GGA-PBEsol gives ordered CdSe0.5Te0.5 [R3m, no. 160] (fixed Hg2SeTe cell) (remark: doubtful: the gap is so narrow that the bands may be crossed or inverted) a computed smallest direct gap of 0.125 eV. GW (G0W0 from PBE) gives 4H-SiC [P63mc] (at 3 GPa) a computed smallest direct gap of 4.304 eV. In the lab, SiC (3C, F-43m) at ambient pressure shows a smallest direct gap of 6.0 eV (298 K). HSE06+D3(BJ) gives ordered GaP0.25As0.75 [P-43m, no. 215] (fixed In4PAs3 cell) a computed smallest direct gap of 0.153 eV. Experiment gives GaP0.25As0.75 (alloy, F-43m) a band gap of 1.72 eV (film, photoluminescence). GGA-PBEsol predicts that InAlSb2 [P3m1] (remark: doubtful: the gap is so narrow that the bands may be crossed or inverted) has a computed smallest direct gap of 0.138 eV. r²SCAN+rVV10 predicts that ordered PtS1.5Se0.5 [P3m1, no. 156] (fixed Zr2S3Se cell) has a computed smallest direct gap of 1.127 eV. HSE06@PBE gives Cd3SSeTe [Imm2] (+2% biaxial strain in the (001) plane, other dimensions held) a computed smallest direct gap of 1.085 eV. r2SCAN meta-GGA predicts that AlInO3 [R3c, no. 161] (-0.5% biaxial strain parallel to (10-10)) has a computed smallest direct gap of 2.902 eV. HSE06@PBE predicts that Ge4N4OS [Cm, no. 8] (-3% biaxial strain parallel to (001)) has a computed smallest direct gap of 4.325 eV. GW (G0W0 from PBE) predicts that Si3Sn [P-4m2] (+1.6% biaxial strain in the (001) plane) has a computed smallest direct gap of 0.859 eV. GW (G0W0 from PBE) predicts that S3SbTl3 [R3m, no. 160] has a computed smallest direct gap of 2.228 eV. mBJ gives Mg2O6SiSn [R3, no. 146] a computed smallest direct gap of 5.440 eV. GW (G0W0 from PBEsol) gives YTaO4 (yttrium orthotantalate) [Cmmm, no. 65] a computed smallest direct gap of 4.267 eV. In experiments on YTaO4 (C2/c), the band gap is 5.0 eV (transmittance). rev-vdW-DF2 predicts that Bi2GeTe4 [R-3m, no. 166] (under 8 GPa pressure) has a computed smallest direct gap of 0.291 eV. In the lab, Bi2GeTe4 (R-3m) at ambient pressure shows a band gap of 0.18 eV. GW (G0W0 from LDA) predicts that 2H-molybdenum(IV) telluride [P6_3/mmc, no. 194] (-2% biaxial strain parallel to (0001)) has a computed smallest direct gap of 1.415 eV. In the lab, unstrained MoTe2 (P63/mmc) shows a smallest direct gap of 1.03 eV (room-temperature photoluminescence). PBE+D3(BJ) gives defect chalcopyrite zinc indium telluride (under 6 GPa pressure) a computed smallest direct gap of 0.633 eV. As measured, ZnIn2Te4 (I-4) at ambient pressure has a smallest direct gap of 1.87 eV (reflectivity). HSE06@PBE predicts that a sheet of MoSSe (-0.75% uniaxial strain in its plane, at right angles to a shortest lattice vector) has a computed smallest direct gap of 2.381 eV. PBE0 predicts that BN2Sc [Pna2_1, no. 33] (under 5 GPa pressure) has a computed smallest direct gap of 3.912 eV. DFT-LDA predicts that ordered In0.8Al0.2P [I-4, no. 82] has a computed smallest direct gap of 0.711 eV. Experimentally, In0.8Al0.2P (P63mc) has a band gap of 1.8 eV (nanostructure, 300 K, broad cathodoluminescence peak assigned to the shell). DFT-LDA predicts that ordered W0.25Mo0.75S2 [Imm2, no. 44] (+0.75% axial strain in the [100] direction) has a computed smallest direct gap of 1.488 eV. GGA-PBEsol gives YAlO3 (yttrium monoaluminate) [R-3c, no. 167] (-3.6% axial strain in the [0001] direction) a computed smallest direct gap of 4.784 eV. HSE06@PBE predicts that InGaO3 [R-3] (-1% biaxial strain in the (0001) plane) has a computed smallest direct gap of 3.240 eV. In experiments on unstrained InGaO3 (β-Ga2O3 type, C2/m), the band gap is 3.3 eV (approximate). HSE06 hybrid DFT predicts that V2O5 (divanadium pentoxide) [P-1, no. 2] (+3% biaxial strain parallel to (100)) has a computed smallest direct gap of 2.961 eV. As measured, unstrained V2O5 (Pmmn) has a smallest direct gap of 2.3 eV (powder, diffuse reflectance). HSE06@PBE predicts that AgF6K2Tl [Fm-3m, no. 225] has a computed smallest direct gap of 1.835 eV. HSE06+D3(BJ) gives C2SiTi [R3m, no. 160] (-0.8% axial strain in the [0001] direction) a computed smallest direct gap of 2.250 eV.